DFT results

DFT (PBEsol) predicts that CuCo2AlO4 in C2/m has a smallest first-neighbour distance of aluminum of 1.862 Å and a maximum first-shell bond length around aluminum of 1.862 Å.
DFT (PBE) gives C2SiZr in P3m1 (remark: doubtful: it includes the strain energy of another functional's geometry) an enthalpy of formation of -0.06 eV/atom.
DFT (LDA) predicts that Ti2AgIn in P4mm (+1% uniaxial strain along [100]) has a density of states within about 0.2 eV of the Fermi energy of 0.946 states/eV per atom, a mean magnitude of the group velocity on the Fermi surface of 2.694 10⁵ m/s, an E(ε) − E(0) of -1.274 meV per atom and a σ (uniaxial, tension positive) of -1.667 GPa.
DFT (PBE) gives GaAlAsSb in P3m1 a V/N of 26.8 Å³/atom.
PBE+D4 gives Ga5In2P2Sb5 in Cm a V/N of 27.8 Å³/atom.
DFT (PBE) predicts that ordered Ga0.5Al0.5N in P3m1 (-2.4% biaxial strain in the (11-20) plane) has a calculated E_g (direct) of 2.730 eV.
DFT (PBEsol) predicts that ordered Hf0.5Zr0.5O2 in P-4m2 (-3% biaxial strain in the (001) plane) has an E(ε) − E(0) of 39.15 meV per atom and an average in-plane stress (σ_xx + σ_yy)/2 (tensile > 0) of -19.48 GPa.
MACE-MPA-0 (machine-learned potential) gives Mg2O4Zr in Imma (+1% uniaxial strain along [010]) a V/N of 12.3 Å³/atom.
PET-OMat-S (machine-learned potential) predicts that C2SiW in P3m1 has a minimum optical phonon frequency ω_min at the Γ point (imaginary modes negative) of 46.91 1/cm.
PET-OMat-S (machine-learned potential) predicts that Ga2Ge2Te5 in Cm has a minimum optical phonon frequency ω_min at the Γ point (imaginary modes negative) of -73.59 1/cm.
r2SCAN+rVV10 gives HfVTi2O8 in Cmmm (+1.6% uniaxial strain along [100]) a total magnetic moment per atom of 0.08 μB per atom.
DFT (PBE) predicts that Cd3SeTe2 in P-3m1 (at 1 GPa) has a density of states within about 0.2 eV of the Fermi energy of 0.334 states/eV per atom.
MACE-MPA-0 (machine-learned potential) predicts that CN2Zr3 in P-3m1 (+2.25% uniaxial strain along [1-100]) has an E(ε) − E(0) of 7.425 meV per atom and a σ (uniaxial, tension positive) of 8.330 GPa.
DFT (PBEsol) gives ordered ReS1.5Se0.5 in P3m1 (on the lattice of W2S3Se) a density of states within about 0.2 eV of the Fermi energy of 0.782 states/eV per atom, a spin polarization around the Fermi energy of 11.20 % and a maximum atom-resolved spin moment of 0.216 μ_B.
DFT (PBE) gives L12 MnPd3 in Pm-3m a density of states within about 0.2 eV of the Fermi energy of 0.952 states/eV per atom, a mean magnitude of the group velocity on the Fermi surface of 3.430 10⁵ m/s, a spin polarization around the Fermi energy of -14.88 % and a maximum atom-resolved spin moment of 3.926 μ_B. Experiment gives MnPd3 (I4/mmm) an ordered moment of 4 μB (for Mn, give or take 0.2, by neutron diffraction, on a polycrystal).
PET-MAD-S 1.6 (machine-learned potential) gives AlGa2N4Y in P-42m a minimum optical phonon frequency ω_min at the Γ point (imaginary modes negative) of 179.3 1/cm.
DFT (r2SCAN) predicts that Cr6PAs5 in R32 has a total magnetic moment per atom of 1.33 μB per atom.
DFT (PBEsol) gives Al2LaO6Y in P4/mmm an enthalpy of formation of -3.35 eV/atom.
DFT (PBEsol) predicts that BaO6PbTi2 in Amm2 has an electron effective mass m* of 0.75 mₑ.
PET-OMat-S+D3(BJ) (machine-learned potential) predicts that Cd5HgS6 in Cm (+1.5% biaxial strain in the (001) plane) has a V/N of 25.7 Å³/atom.
DFT (PBEsol) gives ordered Zr0.5Ti0.5Si2 in F222 (+3% uniaxial strain along [001]) a calculated E_g of 0.00 eV.
DFT (LDA) predicts that alpha-NiS in P63/mmc (+1.2% biaxial strain in the (0001) plane) has a V/N of 12.6 Å³/atom. When unstrained NiS (P63/mmc) is measured, the volume is 13.60 Å³/atom (diffraction).
GW (G0W0@PBE) predicts that 4H-germanium carbide in P63mc (-1% biaxial strain in the (0001) plane) has a calculated E_g (direct) of 4.381 eV.
DFT (PBE) predicts that orthorhombic tungsten monophosphide (+2.25% biaxial strain in the (001) plane, other dimensions held) has a density of states within about 0.2 eV of the Fermi energy of 0.469 states/eV per atom, an E(ε) − E(0) of 18.98 meV per atom and an average in-plane stress (σ_xx + σ_yy)/2 (tensile > 0) of 8.820 GPa.